compound; space group; experimental value; method; theoretical energy band gap [eV]
EuCo2Al9; P6/mmm, hexagonal; -; r²SCAN; 0.0
Mg2Cd3Te5; R3m; Cd0.6Mg0.4Te (alloy, F-43m): band gap = 2.35 eV (film, 5 K); HSE06; 2.0